Computed values

compound & space group & case & functional & remark & maximum zone-center phonon frequency (no LO-TO splitting) [cm⁻¹] & experimental value \\
\hline
CaSrTi2O6 & Amm2 & - & rigid-ion Morse (force field) & doubtful; without LO-TO splitting & 747 & - \\
cubic Ti$_{2}$Ga$_{6}$C & Fm-3m & - & DFT-PBEsol & without LO-TO splitting & 307 & - \\
orthorhombic TiSi (titanium monosilicide) & Cmmm & (001) in-plane biaxial strain of +1.5% & PET-OMAD-S (machine-learned potential) & without LO-TO splitting & 364 & - \\
orthorhombic W$_{2}$Ta$_{3}$ & Fmmm & - & EAM (force field) & without LO-TO splitting & 207 & - \\
monoclinic WTi$_{2}$SnS$_{8}$ & C2/m & - & GFN1-xTB (tight binding) & without LO-TO splitting & 369 & - \\
trigonal CdZnSeTe & P3m1 & +1% (0001) biaxial strain, out-of-plane dimension fixed & Stillinger-Weber (force field) & without LO-TO splitting & 295 & - \\
zinc-blende gallium nitride & - & - & DFT-PBE & without LO-TO splitting & 518 & highest zone-centre phonon 552 cm⁻¹ \\
cubic BaSn$_{3}$ & Pm-3m & - & DFT-PBEsol & without LO-TO splitting & 138 & - \\
trigonal Zn$_{2}$AsI & P3m1 & - & PET-OMat-S (machine-learned potential) & without LO-TO splitting & 170 & - \\
orthorhombic Ta$_{2}$O$_{5}$ (tantala) & Cmmm & +1.6% (001) biaxial strain, out-of-plane dimension fixed & DFT-PBEsol & without LO-TO splitting & 779 & - \\
monoclinic Sc$_{3}$B$_{2}$N$_{5}$ & C2/m & - & PET-OMAD-S (machine-learned potential) & without LO-TO splitting & 937 & - \\
tetragonal TaSbO$_{5}$ & I4mm & - & PET-OMAD-S+D3(BJ) (machine-learned potential) & without LO-TO splitting & 1002 & - \\
tetragonal NiCuAl$_{2}$ & P4mm & - & PET-OMat-S (machine-learned potential) & without LO-TO splitting & 354 & - \\
monoclinic TaWMo$_{2}$ & P2/m & - & EAM (force field) & without LO-TO splitting & 255 & - \\
hexagonal In$_{2}$GaAlS$_{6}$ & P-6m2 & - & DFT-PBEsol & without LO-TO splitting & 443 & - \\
tetragonal ordered Ga$_{0.5}$Al$_{0.5}$Bi & P-4m2 & +3% [100]/[001] shear strain & DFT-PBE & without LO-TO splitting & 272 & - \\
rhombohedral ordered Cs$_{0.75}$Rb$_{1.25}$O & R3m & - & RPBE & without LO-TO splitting & 279 & - \\
B2NP & P-6m2 & - & vdW-DF-C09 & without LO-TO splitting & 1356 & - \\
orthorhombic InGaAsSb & Pmm2 & (001) in-plane biaxial strain of +3% & DFT-PBEsol & without LO-TO splitting & 211 & - \\
HfSiO4 & Cmmm & +1.5% uniaxial strain along [001] & PET-OMat-S (machine-learned potential) & without LO-TO splitting & 829 & unstrained HfSiO4 (I41/amd): highest zone-centre phonon 1018 cm⁻¹ (Raman spectroscopy) \\
BeBrF & Ima2 & - & PBE+D3(BJ) & without LO-TO splitting & 925 & - \\
cubic Ru$_{2}$Cu & Fm-3m & - & PET-OMat-S (machine-learned potential) & without LO-TO splitting & 291 & - \\
tetragonal TiNbCo$_{4}$Al$_{2}$ & P-4m2 & - & PET-OMat-S (machine-learned potential) & without LO-TO splitting & 382 & - \\
TiN (titanium nitride) & - & -1% uniaxial strain parallel to [110] & MEAM (force field) & without LO-TO splitting & 555 & - \\
ZnSnN2 & P3m1 & - & revPBE+D3(BJ) & without LO-TO splitting & 604 & - \\
cubic Sn$_{2}$HfZrO$_{6}$ & Fm-3m & - & MACE-MPA-0 (machine-learned potential) & without LO-TO splitting & 817 & - \\
Bi$_{2}$S$_{3}$ (bismuth(III) sulfide) & - & ultrathin sheet, ε$_{biax}$ = -2% in plane & DFT (r2SCAN) & without LO-TO splitting & 300 & - \\
rhombohedral Mg$_{4}$Zn$_{3}$O$_{7}$ & R-3m & R-3m-type order, 43% pairs of dissimilar atoms & MACE-MPA-0 (machine-learned potential) & without LO-TO splitting & 572 & - \\
cubic Au$_{4}$OS & P-43m & - & MACE-MPA-0 (machine-learned potential) & without LO-TO splitting & 387 & - \\
rhombohedral PdNiSi$_{4}$ & R-3m & - & PET-OMat-S (machine-learned potential) & without LO-TO splitting & 336 & - \\
Sn2CGe & P3m1 & - & PET-OMat-S (machine-learned potential) & without LO-TO splitting & 482 & - \\
rhombohedral antimony & - & +4.5% [0001]/[1-100] shear strain & DFT (LDA) & without LO-TO splitting & 140 & unstrained Sb (rhombohedral beta-antimony, R-3m): highest zone-centre phonon 150.1 cm⁻¹ (Raman microscopy) \\